Simulation summary

C$_{13}$H$_{16}$Ru [P$\bar{1}$], at 8 GPa by rev-vdW-DF2 -> volume 7 A^3/atom; vs observed: C13H16Ru (P-1) at ambient pressure: volume 8.54 Å³/atom (100 K, diffraction)